Calculated properties

crystal & symmetry & case & measured & functional & remark & result \\
\hline
In5P3As2 & R3m & (11-20) surface, 8.4 Å film & - & PBEsol & - & mean distance to the closest neighbouring atom 2.553 Å; z_max − z_min of the slab's atomic positions 7.109 Å; shortest interatomic distance 2.514 Å \\
MoS4V & Pmma & - & - & PBE+D3(BJ) & - & calculated E_gap 0.00 eV \\
chalcopyrite GaLiTe2 & - & - & - & LDA & - & formation energy -0.58 eV atom⁻¹ \\
CdCl2 & P-4m2 & nanosheet, 1L & - & LDA & - & electron affinity 4.06 eV \\
S2WZr & Pmm2 & - & - & PET-OMat-S (machine-learned potential) & - & shear modulus (VRH average) 72.14 GPa; polycrystalline Young's modulus (Hill) 188.2 GPa; ν (Hill average) 0.305 \\
hexagonal close-packed Pt (11-20) surface & - & 5.5 Å thin film & - & PBE & - & density of states within about 0.2 eV of the Fermi energy 1.833 states/eV per atom \\
InTl & R-3m & Cd at the Tl position, with 6.25% cadmium & - & r²SCAN & - & length of lattice vector a 3.333 Å; lattice constant c 17.63 Å; ⟨d⟩ from the doped site to its 12 NNs 3.371 Å; relative change in mean atomic volume 0.222 % \\
Al3Co (11-20) surface & R-3m & 5.6 Å thin film & - & r²SCAN & doubtful: it includes the strain energy of another functional's geometry & surface formation energy 1.47 J/m² \\
ordered BaTi0.5Zr0.5O3 & Fm-3m & - & BaTi0.5Zr0.5O3 (alloy, Pm-3m): band gap = 3.3 eV (diffuse reflectance) & r²SCAN & - & calculated widest band gap in the vicinity of the Fermi level 2.804 eV; calculated electronic gap between occupied and empty levels 2.804 eV \\
Hf5Sr (110) surface & P2/m & 11.1 Å thin film & - & PBEsol & - & density of states within about 0.2 eV of the Fermi energy 1.294 states/eV per atom \\
Fe & I4/mmm & neutral B at an interstitial site, pure-element reservoirs, 32-atom supercell & - & PBE & - & E_form 0.52 eV \\
PbSi5Ge6 & P3m1 & Bi substituting for Si (site 3 of 5), 20% Bi & - & r²SCAN & - & density of states within about 0.4 eV of the Fermi energy 0.173 states/eV per atom \\
Ge (111) surface & - & H-capped slab of thickness 6.6 Å & - & PBEsol & - & electron affinity 3.93 eV \\
ordered W0.5Mo0.5SSe & P-6m2 & Re at the Mo position, sublattice concentration 1/4 & - & LAK & doubtful: it includes the strain energy of another functional's geometry & substitution energy 1.82 eV \\
ClGaTe & Pnnm & nanosheet, 1L & - & PBE+D3(BJ) & - & formation energy -0.69 eV atom⁻¹ \\
α-PbO2-type SnO2 & Pbcn & (010) surface, 8.7 Å film & - & revPBE+D3(BJ) & doubtful: it includes the strain energy of another functional's geometry & surface formation energy 1.70 J/m² \\
ordered Tm2Cd0.5Hg0.5S4 & F-43m & - & - & MACE-MPA-0 (machine-learned potential) & - & shear modulus (VRH average) 21.16 GPa; polycrystalline Young's modulus (Hill) 56.86 GPa; maximum phonon frequency at Γ (simulation cell) 319.2 1/cm \\
ferroelectric LiNbO3 & - & - & bulk modulus = 112 GPa & PBE & - & bulk modulus K 104 GPa \\
Ge2V & P6_222 & - & - & PBEsol & - & average volume per atom 14.3 Å3/atom \\
ordered AlP0.5Sb0.5 (11-20) surface & R3m & 18.5 Å thin film & - & PBE & - & valence band maximum below the vacuum level 4.51 eV \\
ordered Ga0.5Al0.5Sb0.5As0.5 & Pm & - & - & PET-OMAD-S (machine-learned potential) & - & formation energy -0.22 eV atom⁻¹ \\
PdRuSi4 & R-3m & neutral vacancy on the Si sublattice (10-fold site), cell size N_atoms = 24 & - & r²SCAN & - & average outward relaxation of the first-neighbor shell around the defect 0.003 Å; maximum host-atom displacement 0.228 Å \\
LiPd & P-6m2 & (11-20) surface, 6.9 Å film & - & PBEsol & - & work function φ 3.49 eV \\
ordered W0.5Mo0.5O2 & P-6m2 & - & - & PBE0@PBE & - & calculated widest band gap in the vicinity of the Fermi level 1.841 eV; calculated electronic gap between occupied and empty levels 1.841 eV \\